C7H7BBr2O4 (P-1): calculated and measured properties

Volume. Calculations give 11.89 Å³/atom with r2SCAN+rVV10. In the lab it is 12.70 Å³/atom (293 K, diffraction).